Simulation summary

[HSE06] Li3Sb [Fm-3m]: calculated least direct gap = 3.13 eV, density = 3.42 g/cm³, energy above competing phases = -82 meV/atom [expt.: density = 3.29 g/cm³ (β); Li3Sb (Fm-3m): smallest direct gap = 3.1 eV (film, optical)]
[r2SCAN+rVV10] BeCO3 [P2_1/c]: calculated least direct gap = 5.75 eV
[HSE06] Ba5As2Te2 [C2/m]: calculated least direct gap = 1.61 eV
[HSE06] IrBrCl2 [C2/m]: calculated least direct gap = 3.04 eV